{"compound": "AuAg5", "space_group": "#123", "method": "rSCAN", "DOS within ~0.2 eV of EF [states/eV per atom]": 0.264}
{"compound": "Ca6SnPbNF", "space_group": "#216", "method": "r2SCAN", "me* [m_e]": 0.08}
{"compound": "OsPt2", "space_group": "#164", "method": "r2SCAN", "lowest ω_opt(Γ) (< 0 if imaginary) [cm⁻¹]": 78.11, "ab-plane electron-phonon resistivity at room temperature [uOhm cm]": 12.11, "c-axis electron-phonon resistivity at room temperature [uOhm cm]": 16.00, "electron-phonon coupling constant λ": 0.702, "electronic mean free path ℓ at room temperature [nm]": 4.849}
{"compound": "ordered ZrAl0.5In0.5", "space_group": "#139", "method": "r2SCAN", "E_f [eV atom⁻¹]": -0.45}
{"compound": "MnTa2O6", "space_group": "#12", "system": "in the MnV2O6 lattice", "method": "r2SCAN", "remark": "without LO-TO splitting", "highest optical phonon frequency at Γ [cm⁻¹]": 915}
{"compound": "BaSrLaRuO6", "space_group": "R3", "system": "-1.5% uniaxial strain along [11-20]", "method": "rev-vdW-DF2", "remark": "not the ground state", "largest on-site spin moment [Bohr magnetons]": 1.950}
{"compound": "ScCu2AlO4", "space_group": "#164", "method": "r2SCAN", "me* [m_e]": 0.63}
{"compound": "ZrCoSi2", "space_group": "R-3m", "method": "PET-OMat-S (machine-learned potential)", "E_f [eV atom⁻¹]": -0.73}
{"compound": "Au3AgBi2", "space_group": "#139", "method": "SevenNet-0 (machine-learned potential)", "average volume per atom [Å^3/atom]": 25.2}
{"compound": "Ge6STe5", "space_group": "#164", "method": "MACE-MPA-0 (machine-learned potential)", "C44 [GPa]": 51.18, "Voigt-Reuss-Hill Poisson ratio ν_VRH": 0.245, "isotropic aggregate VP [km s⁻¹]": 3.965, "isotropic aggregate VS [km s⁻¹]": 2.304, "θD^el [K]": 257.4}
{"compound": "YNiP2", "space_group": "I-4m2", "method": "SevenNet-0 (machine-learned potential)", "E_f [eV atom⁻¹]": -1.06}
{"compound": "Pb3Sn2S3Se2", "space_group": "#160", "method": "PET-MAD-S 1.6 (machine-learned potential)", "C44 [GPa]": 39.29, "Voigt-Reuss-Hill Poisson ratio ν_VRH": 0.293, "isotropic aggregate VP [km s⁻¹]": 3.545, "isotropic aggregate VS [km s⁻¹]": 1.919, "θD^el [K]": 212.4}
{"compound": "TiWS2Te2", "space_group": "#187", "system": "uniaxial strain ε = +1% along [11-20]", "method": "optB88-vdW", "remark": "doubtful: the cells may be in different spin or electronic states, so their differences needn't come from the stated change", "magnetic moment per atom [μB/atom]": 0.04}
{"compound": "Hf3Sn", "space_group": "Pm-3m", "system": "on the lattice of Ti3Sn", "method": "HSE06", "DOS within ~0.2 eV of EF [states/eV per atom]": 0.724, "⟨vF⟩ [10⁵ m/s]": 3.619}
{"compound": "MgZr3Ir2NiAl2", "space_group": "#38", "method": "r2SCAN", "electron-phonon coupling constant λ": 0.603, "electronic mean free path ℓ at room temperature [nm]": 3.626}
{"compound": "ordered BiSbS1.5Te1.5", "space_group": "#166", "system": "[1-100]–[0001] shear strain: +4.5%", "method": "r²SCAN+D3(BJ)", "total energy per atom referenced to zero strain [meV per atom]": 3.858, "τ [GPa]": 0.973}
{"compound": "wurtzite InP", "experiment": "InP (P63mc): band gap 1.42 eV (nanostructure, 300 K, photoluminescence)", "method": "r²SCAN0", "calculated minimum direct band gap [eV]": 2.457}
{"compound": "Sc4HfCu", "space_group": "#123", "system": "in the Sc4HfAg lattice", "method": "HSE06", "DOS within ~0.2 eV of EF [states/eV per atom]": 0.738}
{"compound": "Ag4Zn2Al", "space_group": "#139", "method": "PBEsol", "remark": "without LO-TO splitting", "highest optical phonon frequency at Γ [cm⁻¹]": 273}
{"compound": "SrBi2O6", "space_group": "#162", "system": "under 12 GPa pressure", "method": "r2SCAN", "εs": 11.7}
{"compound": "MgHg3Se2Te2", "space_group": "Cmm2", "method": "r2SCAN", "remark": "doubtful: the gap is so narrow that the bands may be inverted", "me* [m_e]": 0.03}
{"compound": "AlB3N4", "space_group": "P-4m2", "system": "+3% uniaxial strain along [110]", "method": "r2SCAN", "remark": "without LO-TO splitting", "highest optical phonon frequency at Γ [cm⁻¹]": 1164}
{"compound": "Na4Au2PBi", "space_group": "#38", "method": "PBEsol", "shear modulus (VRH average) [GPa]": 14.50, "isotropic Young's modulus in the Voigt–Reuss–Hill (VRH) scheme [GPa]": 37.43, "Voigt-Reuss-Hill Poisson ratio ν_VRH": 0.291, "isotropic aggregate VP [km s⁻¹]": 2.792, "isotropic aggregate VS [km s⁻¹]": 1.516}
{"compound": "YN", "space_group": "P63/mmc", "system": "+3% shear strain between [1-100] and [11-20]", "experiment": "unstrained YN (Fm-3m): band gap 1.5 eV", "method": "GW (G0W0 from PBEsol)", "calculated Eg [eV]": 1.62}
{"compound": "BaMoF6", "space_group": "#166", "method": "PBEsol", "remark": "without LO-TO splitting", "highest optical phonon frequency at Γ [cm⁻¹]": 607}
{"compound": "Zr2NbVW2", "space_group": "#12", "method": "r²SCAN+SOC", "remark": "doubtful: it includes the strain energy of another functional's geometry", "mixing energy relative to ZrNbW and ZrVW in the Imma structure [meV per atom]": 6.752}
{"compound": "Hg3Se2S", "space_group": "Cm", "method": "PBEsol", "average volume per atom [Å^3/atom]": 27.6}
{"compound": "Li2CdPbBr6", "space_group": "#146", "method": "r2SCAN", "average volume per atom [Å^3/atom]": 28.0}
{"compound": "AlHfZn", "space_group": "#107", "method": "r²SCAN+rVV10", "DOS within ~0.2 eV of EF [states/eV per atom]": 0.479, "⟨vF⟩ [10⁵ m/s]": 5.488, "orientationally averaged unscreened plasma frequency [eV]": 5.156, "unscreened plasma energy in the basal plane [eV]": 5.834, "intraband plasma frequency ωp (E ∥ c) [eV]": 3.416, "direction-averaged ρλ [10⁻¹⁶ Ω m²]": 11.83}
{"compound": "Ti6Rh2MnCo3", "space_group": "I4mm", "method": "r2SCAN", "remark": "doubtful", "bulk modulus K [GPa]": 181}
{"compound": "ordered W0.75Mo0.25Ta2", "space_group": "#71", "system": "under 16 GPa pressure", "method": "PBEsol", "lowest ω_opt(Γ) (< 0 if imaginary) [cm⁻¹]": 112.8}
{"compound": "Sc5AlSb6", "space_group": "#146", "method": "PBEsol", "DOS within ~0.4 eV of EF [states/eV per atom]": 0.314}